Calculated properties

Within PET-MAD-S 1.6 (machine-learned potential), trigonal CsAgGeF<sub>6</sub> [P312] is found to have a bulk modulus B of 27 GPa.

rhombohedral YOCl was studied in HSE06+D3, where its bulk modulus B equals 37 GPa.

Within DFT-r2SCAN, cubic MgNi<sub>2</sub>Ga [Fm-3m] is found to have a bulk modulus B of 138 GPa.

Within MACE-MPA-0 (machine-learned potential), HfAu4Zn [C2/m] is found to have a bulk modulus B of 142 GPa.

trigonal In<sub>4</sub>Al<sub>2</sub>PSb<sub>5</sub> [P3m1] was studied in PET-OMAD-S (machine-learned potential), where its bulk modulus B equals 46 GPa.

rhombohedral Ga<sub>7</sub>N<sub>3</sub>As<sub>4</sub> [R3m] was studied in MACE-MPA-0 (machine-learned potential), where its bulk modulus B equals 80 GPa.

monoclinic Li<sub>3</sub>Nb<sub>2</sub>S<sub>11</sub> [C2/c] was studied in PET-OMAD-S (machine-learned potential), where its bulk modulus B equals 12 GPa.

Within DFT-PBEsol, cubic Y<sub>2</sub>AuMg [Fm-3m] (using the Y<sub>2</sub>AuZn cell parameters) is found to have a bulk modulus B of 90 GPa.

orthorhombic TiAu<sub>3</sub> [Pmmn] was studied in PET-OMat-S (machine-learned potential), where its bulk modulus B equals 145 GPa.

Within BEEF-vdW, AuAg [I41/amd] (started as Fddd) is found to have a bulk modulus B of 95 GPa.

Within SevenNet-0 (machine-learned potential), monoclinic Sc<sub>6</sub>As<sub>3</sub>Sb<sub>2</sub>Bi [C2/m] is found to have a bulk modulus B of 73 GPa.

tetragonal NbAgSi<sub>2</sub> [P4/nmm] was studied in HSE03+SOC, where its bulk modulus B equals 156 GPa.

tetragonal Pd<sub>12</sub>AuPb<sub>3</sub> [P4/mmm] was studied in PET-OMat-S (machine-learned potential), where its bulk modulus B equals 131 GPa.

MgCuP [P4/nmm] was studied in DFT-r2SCAN, where its bulk modulus B equals 100 GPa.

Within PET-OMAD-S (machine-learned potential), monoclinic TlCuTiS<sub>3</sub> [P2<sub>1</sub>/m] is found to have a bulk modulus B of 45 GPa.

Within PET-OMat-S (machine-learned potential), tetragonal HfPdMn [I4mm] is found to have a bulk modulus B of 113 GPa.

Measurements on ZnFe2O4 (Fd-3m) find a bulk modulus of 174 GPa (powder, synchrotron X-ray diffraction in He or Ne). tetragonal ZnFe<sub>2</sub>O<sub>4</sub> [I4<sub>1</sub>/amd] was studied in MACE-MPA-0 (machine-learned potential) (remark: doubtful), where its bulk modulus B equals 155 GPa.

Within SevenNet-0 (machine-learned potential), orthorhombic In<sub>5</sub>MnPt<sub>6</sub> [Immm] (remark: doubtful: it relaxed to a cell whose proportions differ from the given one's by over 8%) is found to have a bulk modulus B of 151 GPa.

hexagonal Co<sub>5</sub>Al [P-62m] was studied in EAM (force field), where its bulk modulus B equals 183 GPa.

Within PET-OMat-S (machine-learned potential), tetragonal Nb<sub>8</sub>Mn [I4/mmm] is found to have a bulk modulus B of 177 GPa.

monoclinic Mo<sub>4</sub>CrW<sub>5</sub>Co<sub>2</sub> [C2/m] was studied in PET-OMat-S (machine-learned potential), where its bulk modulus B equals 245 GPa.

Within DFT-HSE06, orthorhombic Hf<sub>2</sub>ZrCrN<sub>4</sub> [Pmmm] is found to have a bulk modulus B of 250 GPa.

Within MACE-MPA-0 (machine-learned potential), Sc2IrAgAl4 [Amm2] is found to have a bulk modulus B of 106 GPa.

Within PET-OMat-S (machine-learned potential), tetragonal ordered Ti<sub>0.8</sub>Zr<sub>0.2</sub>Fe [P4/mmm] (at 6 GPa) is found to have a bulk modulus B of 201 GPa.